C1 F2 Y1 (R-3m, no. 166)
functional: r2SCAN+D4
volume: 12.8 Å³ per atom

Ag1 Sr1 (Cmcm, no. 63)
functional: DFT (r2SCAN)
volume: 31.6 Å³ per atom
experimental value: Ag1 Sr1 (Pnma): volume 31.64 Å³/atom (diffraction)

Au1 Pd3 Se1 Tl2 (I4/mmm, no. 139)
functional: r2SCAN+rVV10
mass per unit volume: 12.17 g/cm3
cohesive energy of the solid: 3.79 eV/atom
density of states at the Fermi level: 0.241 per eV per atom

Te1 Tl1 (Fm-3m, no. 225)
functional: DFT (r2SCAN)
mass per unit volume: 8.46 g/cm3
decomposition energy ΔEd (compound minus competing phases): 63 meV/atom
cohesive energy of the solid: 2.40 eV/atom
density of states at the Fermi level: 0.53 per eV per atom
experimental value: Te1 Tl1 (tetragonal, I4/mcm): density 8.42 g/cm³

gamma TiAl
functional: DFT (PBEsol)
mass per unit volume: 3.94 g/cm3
density of states at the Fermi level: 0.90 per eV per atom
experimental value: TiAl (γ, tetragonal, P4/mmm): density 3.84 g/cm³

Al1 Ga1 Li1 (Cmmm, no. 65)
functional: isotropic Eliashberg theory in PBEsol
superconducting critical temperature Tc from the isotropic Eliashberg equations: 1.4 K

Ge1 K1 S4 Y1 (P2_1, no. 4)
functional: r2SCAN+rVV10
heat of formation: -1.47 eV/atom

Cs1 Na1 P2 Pt1 (Cmcm, no. 63)
functional: r2SCAN+rVV10
heat of formation: -0.64 eV/atom